r²SCANh gives Ba3Cr2O8 (R-3m) a lattice parameter along the a axis of 5.741 Å and a cell length c of 21.323 Å. Measurements on it find a = 5.741, c = 21.389 Å (298 K, powder X-ray diffraction).

revPBE predicts that β-tungsten oxide (W10O29) has an E_form of -2.03 eV atom⁻¹. When it is measured, the formation enthalpy is -16200 kJ/mol for W20O58 (monoclinic).

vdW-DF-cx gives LuCo3B2 (P6/mmm) a P-wave velocity of 6.44 km/s, a shear-wave speed of 3.72 km/s and a Debye temperature of 563 K. In the lab, LuCo3B2 (P6/mmm) shows a Debye temperature of 476 K (calorimetric, specific heat).

r²SCAN+rVV10 predicts that CASN (Cc) has an E_form of -1.58 eV atom⁻¹.

BEEF-vdW gives orthorhombic LaScO3 (Pnma) a calculated smallest direct gap of 3.85 eV. Measurements on LaScO3 (Pnma) find a band gap of 6.0 eV (onset of optical conductivity).

MS2 predicts that fluorite thorium dioxide has a lattice parameter along the a axis of 5.570 Å. Experiment gives it a = 5.61 Å (X-ray diffraction).

RPBE predicts that bixbyite indium oxide (Ia-3) has a bulk modulus K of 131 GPa. Measurements on In2O3 (Ia-3) find a bulk modulus of 184 GPa (powder, synchrotron XRD in diamond anvil cell at room temperature).

vdW-DF3-opt2 gives C15 ZrFe2 (Fd-3m) an effective isotropic shear modulus μ of 68.1 GPa, an aggregate Young's modulus of 180 GPa, an isotropic Poisson's ratio of 0.320, an elastic stiffness coefficient c11 of 236 GPa, an elastic stiffness coefficient c12 of 131 GPa and an elastic stiffness coefficient c13 of 131 GPa. In the lab, ZrFe2 (Fd-3m) shows a shear modulus of 75.6 GPa (longitudinal and transverse sound velocities), a Young's modulus of 186 GPa (polycrystal, sound velocities) and a Poisson's ratio of 0.26 (polycrystal, derived from the sound-velocity E and G of Okada et al.).

HSEsol gives CaGa2O4 (Pna21) a calculated energy gap of 4.90 eV.

LC-ωPBE predicts that Ruddlesden-Popper strontium orthotitanate (on the r2SCAN structure) has a calculated smallest direct gap of 8.92 eV.

rev-vdW-DF2 gives copper zinc silicon sulfide (Pmn21) a lattice parameter along the a axis of 7.338 Å, a unit cell dimension b of 6.428 Å and a cell length c of 6.144 Å. As measured, it has a = 7.437, b = 6.4, c = 6.139 Å (single crystal, 296 K, single-crystal X-ray diffraction, on the paper's own axes).

PBE0 gives zinc-blende AlP (F-43m) an E_form of -0.75 eV atom⁻¹. Measurements on AlP (F-43m) find a formation enthalpy of -166.5 kJ/mol (single crystal, 298 K).

an optimally tuned hybrid with spin-orbit coupling predicts that silver iodate (Pca21) (on the r2SCAN+rVV10 structure) has a calculated energy gap of 5.13 eV. Experiment gives it a band gap of 3.4 eV (approximate value).

BEEF-vdW predicts that LaV2Al20 (Fd-3m) has a P-wave velocity of 7.23 km/s, a shear-wave speed of 4.32 km/s and a Debye temperature of 556 K. Experimentally, it has a Debye temperature of 510 K (calorimetric, approximate value, specific heat).

LDA predicts that NaCl-type ytterbium monosulfide has a lattice parameter along the a axis of 5.395 Å. Experiment gives it a = 5.692 Å.

LDA predicts that orthorhombic germanium monosulfide has an E_form of -0.32 eV atom⁻¹. In experiments on GeS (Pnma), the formation enthalpy is -69 kJ/mol (orthorhombic).

r²SCAN0 predicts that YLF (I41/a) has a Debye temperature of 436 K.

rev-vdW-DF2 gives Tl2Ba2CaCu2O8 (I4/mmm) a spin magnetic moment of Cu of 0.00 Bohr magnetons.

AFQMC, under hydrostatic pressure predicts that RbCaF3 (Pm-3m) (on the r2SCAN structure) (remark: in a supercell of 5 atoms, carried to the infinite crystal by the RPA) has a bulk modulus K of 54 GPa. Experiment gives it a bulk modulus of 50.33 GPa (cubic perovskite, 298 K, adiabatic, from single-crystal elastic constants, ultrasonic pulse).

HSE06 predicts that Ba2EuSbO6 (Fm-3m) (on the r2SCAN+D4 structure) (remark: on the structure from r²SCAN+D4, of the electrons alone, at long wavelengths) has a refr. index of 1.97 and an optical anisotropy Δn of 0.000.

HSE06+D3 predicts that NaMnF3 (Pnma) has a calculated energy gap of 4.95 eV.

evGW0 gives AgBiP2S6 (P-1) (on the r2SCAN+rVV10 structure) a calculated energy gap of 2.21 eV. As measured, AgBiP2S6 (P-1) has a band gap of 1.7 eV (powder, 295 K, diffuse reflectance).

BLYP gives strontium lithium nitridoaluminate (P-1) a calculated energy gap of 3.12 eV. In the lab, it shows a band gap of 4.7 eV.

G₀W₀@PBE gives Rb2AgVS4 (Fddd) (on the r2SCAN+rVV10 structure) a calculated smallest direct gap of 2.87 eV.